Simulation summary

1. rocksalt CoO (Fm3̄m): PBE (remark: not the ground state) volume 9.5 Å³ per atom [experimental value: volume 9.65 Å³/atom (diffraction)]